## PdO2F (space group C2221)
r2SCAN results
length of lattice vector a: 5.637 Å
cell length b: 6.443 Å
unit-cell parameter c: 5.063 Å
mass density: 5.686 g/cm3
mean distance to the closest neighbouring atom: 1.672 Å
shortest O–neighbor distance in the first coordination shell: 1.316 Å

## IrB (space group Cmcm), -1.5% biaxial strain in the (010) plane
r2SCAN results
length of lattice vector a: 3.930 Å
cell length b: 5.928 Å
unit-cell parameter c: 3.876 Å
mass density: 14.94 g/cm3
mean distance to the closest neighbouring atom: 2.107 Å
shortest B–neighbor distance in the first coordination shell: 2.107 Å

## SrSi2 (space group P4332)
r2SCAN results
length of lattice vector a: 6.540 Å
mass density: 3.415 g/cm3
mean distance to the closest neighbouring atom: 2.682 Å
experimental value: a = 6.536 Å (single crystal, 295 K, single-crystal X-ray diffraction), density = 3.35 g/cm³ (cubic)

## AlGaIn2Sb2As2 (space group Cm), +0.8% uniaxial strain along [001]
r2SCAN results
length of lattice vector a: 14.34 Å
cell length b: 4.318 Å
unit-cell parameter c: 7.552 Å
mass density: 5.191 g/cm3
mean distance to the closest neighbouring atom: 2.568 Å
shortest Al–neighbor distance in the first coordination shell: 2.455 Å